First-principles data

[HSE] orthorhombic GeTeSe (space group I2₁2₁2₁, No. 24): calculated E_gap = 1.27 eV
[HSE] rhombohedral GeAs₂Se₄ (space group R3̄m, No. 166): calculated E_gap = 0.83 eV
[r2SCANh] rhombohedral Ba₂Hg₆ZrTi₇O₂₄ (space group R3, No. 146): calculated E_gap = 3.42 eV
[DD-RSH-CAM with spin-orbit coupling] tetragonal ThOSe (space group P4/nmm, No. 129): calculated E_gap = 1.49 eV; vs expt.: band gap 1.65 eV (single crystal, single-crystal optical absorption)